First-principles data

hexagonal AuNiSn<sub>2</sub> (space group P-6m2, No. 187), -2.4% biaxial strain parallel to (0001); PBE; a-axis lattice constant: 4.059 Å; cell length c: 11.17 Å; density ρ: 10.28 g/cc; avg. NN distance r<sub>NN</sub>: 2.648 Å; min. Au–1NN distance: 2.741 Å; longest Au bond length in the first coordination shell: 3.188 Å
orthorhombic TlSbTi<sub>2</sub>O<sub>6</sub> (space group Amm2, No. 38); PBEsol; a-axis lattice constant: 7.666 Å; cell length b: 5.601 Å; cell length c: 5.848 Å; density ρ: 6.849 g/cc; avg. NN distance r<sub>NN</sub>: 1.972 Å
orthorhombic YAgV<sub>2</sub>O<sub>6</sub> (space group Pmn2<sub>1</sub>, No. 31); PBE+U; a-axis lattice constant: 7.769 Å; cell length b: 5.532 Å; cell length c: 5.280 Å
monoclinic Pd<sub>2</sub>GeSi (space group P2<sub>1</sub>, No. 4); PBEsol; a-axis lattice constant: 4.963 Å; cell length b: 4.719 Å; cell length c: 5.113 Å; density ρ: 8.750 g/cc; avg. NN distance r<sub>NN</sub>: 2.483 Å; β angle of the conventional unit cell: 96.37 °
cubic ZrP (space group Fm-3m, No. 225), pressure: 7.5 GPa; r²SCAN; a-axis lattice constant: 5.206 Å; density ρ: 5.752 g/cc; avg. NN distance r<sub>NN</sub>: 2.603 Å; min. P–1NN distance: 2.603 Å; longest P bond length in the first coordination shell: 2.603 Å; volume change: -4.686 %; vs experimental value: ZrP (NaCl type, Fm-3m) at ambient pressure: a = 5.27 Å; ZrP (α, Fm-3m) at ambient pressure: density 5.43 g/cm³ (X-ray)
monoclinic HfTi<sub>6</sub>N<sub>7</sub> (space group C2/m, No. 12); r²SCAN; a-axis lattice constant: 13.25 Å; cell length b: 3.030 Å; cell length c: 7.428 Å; density ρ: 6.781 g/cc; avg. NN distance r<sub>NN</sub>: 2.109 Å; β angle of the conventional unit cell: 112.2 °
rhombohedral Pb<sub>2</sub>ZrSnO<sub>6</sub> (space group R3m, No. 160); PBE; a-axis lattice constant: 5.888 Å; cell length c: 14.67 Å; density ρ: 8.146 g/cc; avg. NN distance r<sub>NN</sub>: 2.139 Å; min. Sn–1NN distance: 2.054 Å; longest Sn bond length in the first coordination shell: 2.134 Å
tetragonal Hf<sub>2</sub>NbTiO<sub>8</sub> (space group P-42m, No. 111), -1.6% [001] uniaxial strain; PBE; a-axis lattice constant: 5.111 Å; cell length c: 4.932 Å; density ρ: 8.066 g/cc; avg. NN distance r<sub>NN</sub>: 1.965 Å; min. Nb–1NN distance: 1.994 Å; longest Nb bond length in the first coordination shell: 1.994 Å
monoclinic La<sub>5</sub>N<sub>4</sub>Sb (space group C2/m, No. 12); PBEsol; a-axis lattice constant: 12.30 Å; cell length b: 3.680 Å; cell length c: 10.88 Å; density ρ: 6.600 g/cc; avg. NN distance r<sub>NN</sub>: 2.543 Å; β angle of the conventional unit cell: 117.0 °
trigonal Nb<sub>2</sub>C (space group P-3m1, No. 164); PBE; a-axis lattice constant: 3.138 Å; cell length c: 4.989 Å; density ρ: 7.723 g/cc; avg. NN distance r<sub>NN</sub>: 2.199 Å; min. Nb–1NN distance: 2.199 Å; longest Nb bond length in the first coordination shell: 2.199 Å; vs experimental value: a = 3.122, c = 4.964 Å (Mo2C type), density 7.85 g/cm³ (Mo2C type, x-ray)
monoclinic Li<sub>5</sub>V<sub>2</sub>Fe<sub>5</sub>O<sub>12</sub> (space group C2, No. 5); PBE+U; a-axis lattice constant: 5.154 Å; cell length b: 9.077 Å; cell length c: 9.973 Å; β angle of the conventional unit cell: 100.2 °
monoclinic SiMo<sub>4</sub>Ge<sub>7</sub> (space group Pm, No. 6), +1% biaxial strain parallel to (001); PBEsol; a-axis lattice constant: 6.342 Å; cell length b: 3.456 Å; cell length c: 8.469 Å; density ρ: 8.234 g/cc; avg. NN distance r<sub>NN</sub>: 2.575 Å; min. Si–1NN distance: 2.499 Å
quartz (SiO<sub>2</sub>) (space group P3<sub>1</sub>21, No. 152), pressure: 5 GPa; PBE; a-axis lattice constant: 4.811 Å; cell length c: 5.347 Å; density ρ: 2.793 g/cc; avg. NN distance r<sub>NN</sub>: 1.621 Å; min. O–1NN distance: 1.621 Å; longest O bond length in the first coordination shell: 1.627 Å; vs experimental value: SiO2 (alpha quartz, P3121) at ambient pressure: a = 4.913, c = 5.405 Å (298 K, X-ray powder diffraction); SiO2 (β-quartz (low-temperature, trigonal), P3121) at ambient pressure: density 2.65 g/cm³ (298 K)
hexagonal PbCdSSe (space group P-6m2, No. 187); PBE+D3(BJ); a-axis lattice constant: 4.761 Å; cell length c: 13.14 Å; density ρ: 5.546 g/cc; avg. NN distance r<sub>NN</sub>: 2.670 Å
body-centered tetragonal ZnO; PBEsol; a-axis lattice constant: 5.528 Å; cell length c: 3.249 Å; density ρ: 5.445 g/cc; avg. NN distance r<sub>NN</sub>: 1.942 Å; min. Zn–1NN distance: 1.942 Å; longest Zn bond length in the first coordination shell: 2.012 Å; vs experimental value: ZnO (P63mc): density 5.6 g/cm³ (pigment)
monoclinic Cu<sub>2</sub>Sc<sub>2</sub>S<sub>3</sub>Se (space group C2, No. 5), -3% [100] uniaxial strain; PBEsol; a-axis lattice constant: 12.11 Å; cell length b: 5.593 Å; cell length c: 5.402 Å; density ρ: 3.902 g/cc; avg. NN distance r<sub>NN</sub>: 2.331 Å; min. Cu–1NN distance: 2.268 Å
C14 Nb<sub>2</sub>Ni<sub>3</sub>Si; PBE; a-axis lattice constant: 4.864 Å; cell length c: 7.694 Å
tetragonal LiMnAsO<sub>4</sub> (space group I-4, No. 82), -0.8% [001] uniaxial strain; PBE; a-axis lattice constant: 4.996 Å; cell length c: 7.888 Å; density ρ: 3.387 g/cc; avg. NN distance r<sub>NN</sub>: 1.819 Å; min. O–1NN distance: 1.727 Å; longest O bond length in the first coordination shell: 1.727 Å
TiZr2Al (space group R-3m), -1.6% uniaxial strain along [11-20]; PBE; a-axis lattice constant: 4.868 Å; cell length c: 11.80 Å; density ρ: 5.375 g/cc; avg. NN distance r<sub>NN</sub>: 2.946 Å; min. Al–1NN distance: 2.953 Å; longest Al bond length in the first coordination shell: 2.960 Å
rhombohedral AlGaZnO<sub>4</sub> (space group R3m, No. 160), -1.5% [11-20] uniaxial strain; PBE; a-axis lattice constant: 3.168 Å; cell length c: 26.09 Å; density ρ: 5.030 g/cc; avg. NN distance r<sub>NN</sub>: 1.940 Å; min. Al–1NN distance: 2.009 Å; longest Al bond length in the first coordination shell: 2.094 Å
monoclinic YSc<sub>3</sub>Al<sub>2</sub>N<sub>6</sub> (space group Cm, No. 8); PBE; a-axis lattice constant: 13.42 Å; cell length b: 3.237 Å; cell length c: 6.575 Å; density ρ: 4.338 g/cc; avg. NN distance r<sub>NN</sub>: 2.059 Å; β angle of the conventional unit cell: 104.1 °
trigonal Li<sub>3</sub>LaBi<sub>2</sub> (space group P-3m1, No. 164), -1% biaxial strain parallel to (0001); PBEsol; a-axis lattice constant: 4.640 Å; cell length c: 7.497 Å; density ρ: 6.863 g/cc; avg. NN distance r<sub>NN</sub>: 2.885 Å; min. La–1NN distance: 3.295 Å; longest La bond length in the first coordination shell: 3.783 Å; vs experimental value: unstrained Li3LaBi2 (P-3m1): a = 4.701, c = 7.543 Å (200 K, diffraction)
orthorhombic ScFeB<sub>4</sub> (space group Pbam, No. 55); PBE; a-axis lattice constant: 5.766 Å; cell length b: 11.14 Å; cell length c: 3.227 Å
tetragonal HfZr<sub>3</sub>O<sub>8</sub> (space group I-42m, No. 121); PBEsol; a-axis lattice constant: 5.062 Å; cell length c: 10.34 Å; density ρ: 7.272 g/cc; avg. NN distance r<sub>NN</sub>: 2.072 Å; min. O–1NN distance: 2.070 Å; longest O bond length in the first coordination shell: 2.074 Å